Calculated properties

Co3Ni2Ge2Si3 (Cmmm) was studied in PBE+D3(BJ), where its lattice constant a equals 3.853 Å, its lattice constant b equals 22.64 Å, its lattice constant c equals 2.734 Å, its density equals 7.293 g/cm³ and its mean distance to the nearest neighbour equals 2.348 Å.
Re3Mn3In2C2 (P-4m2, no. 115) was studied in DFT-PBEsol (remark: not the ground state), where its lattice constant a equals 4.031 Å, its lattice constant c equals 7.989 Å, its density equals 12.50 g/cm³, its mean distance to the nearest neighbour equals 2.155 Å, its shortest distance from Re to its first shell of neighbours equals 2.017 Å and its longest distance from Re to its first shell of neighbours equals 2.069 Å.
Mg2ZnO3 (I4/mmm) (+0.75% biaxial strain in the (001) plane) was studied in DFT-PBEsol, where its lattice constant a equals 3.019 Å, its lattice constant c equals 12.60 Å, its density equals 4.685 g/cm³, its mean distance to the nearest neighbour equals 2.095 Å, its shortest distance from Mg to its first shell of neighbours equals 2.084 Å and its longest distance from Mg to its first shell of neighbours equals 2.135 Å.
GeSi3O8 (Cmmm) (-0.8% biaxial strain in the (001) plane) was studied in DFT-PBEsol, where its lattice constant a equals 5.938 Å, its lattice constant b equals 5.985 Å, its lattice constant c equals 5.499 Å, its density equals 4.841 g/cm³, its mean distance to the nearest neighbour equals 1.784 Å and its shortest distance from Si to its first shell of neighbours equals 1.766 Å.
A 2D form of In2Te3 (diindium tritelluride) was studied in DFT-PBEsol, where its lattice constant a equals 4.185 Å, its mean distance to the nearest neighbour equals 2.912 Å and its height between the outermost atoms equals 7.010 Å.
ScInN2 (R-3m, no. 166) was studied in DFT-PBE, where its lattice constant a equals 3.286 Å, its lattice constant c equals 15.77 Å, its density equals 6.346 g/cm³, its mean distance to the nearest neighbour equals 2.288 Å, its shortest distance from Sc to its first shell of neighbours equals 2.268 Å and its longest distance from Sc to its first shell of neighbours equals 2.268 Å.
Within DFT-PBE, Ho2MnCo2Al (Amm2, no. 38) is found to have a lattice constant a of 8.353 Å, a lattice constant b of 5.315 Å and a lattice constant c of 9.023 Å.
Within DFT-r2SCAN, Nb3WC2 (Cm, no. 8) (-0.5% uniaxial strain parallel to [001]) is found to have a lattice constant a of 11.14 Å, a lattice constant b of 3.116 Å, a lattice constant c of 5.367 Å, a density of 9.902 g/cm³, a mean distance to the nearest neighbour of 2.158 Å and a shortest distance from C to its first shell of neighbours of 2.139 Å.
NaYbS2 (R-3m) was studied in DFT-r2SCAN, where its lattice constant a equals 3.893 Å, its lattice constant c equals 19.77 Å, its density equals 4.996 g/cm³, its mean distance to the nearest neighbour equals 2.741 Å, its shortest distance from Na to its first shell of neighbours equals 2.886 Å and its longest distance from Na to its first shell of neighbours equals 2.886 Å. Experimentally, NaYbS2 (R-3m) has a = 3.904 Å (tabulated as the in-plane octahedron edge).
Within DFT-PBEsol, PtNiSi2 (Pmc21, no. 26) (-2.4% uniaxial strain parallel to [010]) is found to have a lattice constant a of 3.494 Å, a lattice constant b of 5.638 Å, a lattice constant c of 5.369 Å, a density of 9.732 g/cm³, a mean distance to the nearest neighbour of 2.306 Å and a shortest distance from Ni to its first shell of neighbours of 2.276 Å.
Within DFT-PBEsol, a sheet of MoReSe4 is found to have a lattice constant a of 3.186 Å, a lattice constant b of 5.678 Å, a mean distance to the nearest neighbour of 2.502 Å, a height between the outermost atoms of 3.583 Å, a shortest distance from Se to its first shell of neighbours of 2.484 Å and a longest distance from Se to its first shell of neighbours of 2.575 Å.
Mg7Al (P-6m2, no. 187) was studied in DFT-PBEsol (remark: doubtful: the k-mesh, or the interpolation on it, may be too coarse), where its lattice constant a equals 6.306 Å and its lattice constant c equals 5.008 Å.
TiLuO3 (P3m1) (at 5 GPa) was studied in DFT-PBE, where its lattice constant a equals 3.412 Å, its lattice constant c equals 5.539 Å, its density equals 8.054 g/cm³, its mean distance to the nearest neighbour equals 2.100 Å and its mean distance from the Lu site to its 7 nearest neighbours equals 2.264 Å.
HfTiV2O8 (Cmm2, no. 35) ((010)-plane biaxial strain: +1%) was studied in DFT-r2SCAN, where its lattice constant a equals 6.552 Å, its lattice constant b equals 6.521 Å, its lattice constant c equals 6.056 Å, its density equals 5.856 g/cm³, its mean distance to the nearest neighbour equals 1.952 Å and its shortest distance from V to its first shell of neighbours equals 1.918 Å.
LaH2F (P6/mmm) (-3% uniaxial strain along [11-20]) was studied in DFT-PBEsol, where its lattice constant a equals 4.143 Å, its lattice constant c equals 4.618 Å, its density equals 3.950 g/cm³, its mean distance to the nearest neighbour equals 2.313 Å, its shortest distance from F to its first shell of neighbours equals 2.309 Å and its longest distance from F to its first shell of neighbours equals 2.309 Å.
ZnV2O6 (zinc metavanadate) (C2, no. 5) ((001)-plane biaxial strain: +2.25%) was studied in DFT-PBEsol (remark: doubtful), where its lattice constant a equals 10.12 Å, its density equals 3.528 g/cm³, its longest distance from Zn to its first shell of neighbours equals 1.937 Å and its strain normal to the (001) plane equals -0.931 %.